Calculated properties

crystal, symmetry, case, theory, remark, result, measured
Mn2Ni2GeSe, "P-4m2, No. 115", -, DFT (r2SCAN), -, density ρ 7.02 g/cm3; decomposition energy (negative if stable) 206 meV/atom; atomization energy per atom 4.01 eV atom⁻¹; total DOS at the Fermi energy 0.33 per eV per atom, -
CdSi4P4Cl2, "P-3m1, No. 164", -, r2SCAN+rVV10, -, shear elastic modulus 24 GPa; tensile modulus 59 GPa, -
sodium germyl, "R3m, No. 160", -, DFT (r2SCAN), -, heat of formation -0.05 eV atom⁻¹, -
Ge2SeS, "Pmc21, No. 26", -, hybrid DFT (HSE06), -, computed direct band gap 0.63 eV, "Ge2SeS (alloy, Pnma): smallest direct gap = 1.38 eV (polarised absorption and photoreflectance)"
K2MnAsF, P4/nmm, -, DFT (r2SCAN), -, computed direct band gap 0.56 eV, -
AgScO2, P63/mmc, -, DFT (PBE), -, density ρ 5.44 g/cm3; decomposition energy (negative if stable) -26 meV/atom; atomization energy per atom 5.50 eV atom⁻¹, -
K3Ni6Ge2P4, Cm, -, DFT (r2SCAN), -, magnetic moment per atom 0.00 Bohr magnetons per atom, -
EuPb3, "Pm-3m, No. 221", -, r2SCAN+rVV10, -, bulk modulus 47 GPa, -
zinc rhodate, "Fd-3m, No. 227", -, hybrid DFT (HSE06), -, computed energy band gap 2.92 eV, "band gap = 2.1 eV (normal spinel, approximate value, ligand-field gap)"
Ba3CdN, "P63/mmc, No. 194", -, DFT (r2SCAN), -, maximum local magnetic moment 0.55 μB; net magnetization 0.00 T; Fermi-level spin polarization magnitude 0.0 %; energy gain of the FM state over the most stable alternative spin configuration -74 meV per magnetic atom, -
K3Ni2Cl2F5, "I4/mmm, No. 139", -, DFT (r2SCAN), -, density ρ 3.41 g/cm3; decomposition energy (negative if stable) 18 meV/atom; atomization energy per atom 3.98 eV atom⁻¹, -
lithium nitride hydride, "I41/a, No. 88", -, DFT (PBE), -, density ρ 1.22 g/cm3; decomposition energy (negative if stable) -1 meV/atom; atomization energy per atom 2.72 eV atom⁻¹, -
CePO4, P21/m, -, r2SCAN+U, the magnetic order is undecided, maximum local magnetic moment 0.94 μB; net magnetization 0.15 T; energy gain of the FM state over the most stable alternative spin configuration 0.0 meV per magnetic atom, -
rhombohedral AgBiSe2, R-3m, -, hybrid DFT (HSE06), -, computed energy band gap 0.70 eV, AgBiSe2 (P-3m1): band gap = 0.6 eV (at an unstated temperature)
Cs2PtC2, "P-3m1, No. 164", -, DFT (PBE), -, density ρ 5.35 g/cm3; decomposition energy (negative if stable) -36 meV/atom; atomization energy per atom 4.62 eV atom⁻¹, -
hexagonal niobium disilicide, -, -, DFT (r2SCAN), -, volume per atom 14.6 Å³ per atom, volume = 14.60 Å³/atom (diffraction)
MnFeF5, "C2/c, No. 15", -, r2SCAN+U, -, computed energy band gap 2.14 eV, -
hexagonal barium titanium oxide, -, -, DD-r2SCANH with spin-orbit coupling, -, computed energy band gap 3.78 eV, "BaTiO3 (tetragonal, P4mm): band gap = 3.3 eV"
BaGe3, "P63/mmc, No. 194", -, DFT (r2SCAN), -, volume per atom 26.1 Å³ per atom, -
LaPtSn, "P63mc, No. 186", -, DFT (r2SCAN), -, density ρ 9.97 g/cm3; decomposition energy (negative if stable) 92 meV/atom; atomization energy per atom 5.36 eV atom⁻¹; total DOS at the Fermi energy 1.07 per eV per atom, -
MgAl2GeO6, R3, -, hybrid DFT (HSE06), -, computed direct band gap 6.44 eV, -
Ca3CoRhO6, C2/c, -, r2SCAN+U, -, current spin polarization P (maximized over direction) 0.0 %; maximum altermagnetic splitting ΔE_max 0.00 eV; average altermagnetic (AM) splitting of opposite-spin bands 0.000 eV; E(lowest non-altermagnetic order) − E(lowest altermagnetic order) -32.6 meV per magnetic atom, -
TlYI4, "P21/c, No. 14", -, DFT (r2SCAN), -, computed direct band gap 2.99 eV, -
Cr2BeP, "P21/m, No. 11", nonmagnetic calculation, DFT (r2SCAN), -, bulk modulus 224 GPa, -
H3Br4O2Cl, "P1, No. 1", -, optB86b-vdW, -, density ρ 2.85 g/cm3; decomposition energy (negative if stable) 76 meV/atom, -
Ti2N2ICl, "Pmmn, No. 59", -, DFT (r2SCAN), -, heat of formation -1.57 eV atom⁻¹, -
PbFCl-type CaBrF, P4/nmm, -, DFT (r2SCAN), -, r2SCAN high-frequency relative permittivity 3.00, -
rhodium(II) oxide, "P42/mmc, No. 131", -, DFT (r2SCAN), the magnetic order is undecided, maximum local magnetic moment 0.12 μB; net magnetization 0.08 T; Fermi-level spin polarization magnitude 6 %; energy gain of the FM state over the most stable alternative spin configuration 0.7 meV per magnetic atom, -
CsRb3O2, R-3m, -, hybrid DFT (HSE06), -, heat of formation -0.85 eV atom⁻¹, -
triberyllium diphosphide, "Ia-3, No. 206", -, r2SCAN+rVV10, -, volume per atom 13.2 Å³ per atom, -
Rb2CuF6, "I4/mmm, No. 139", -, DFT (r2SCAN), -, computed direct band gap 0.37 eV, -
barium yttrium niobate, "Fm-3m, No. 225", -, the RPA on formation and cohesion (on PBEsol's orbitals), -, formation energy E_f at the RPA level -3.34 eV atom⁻¹, -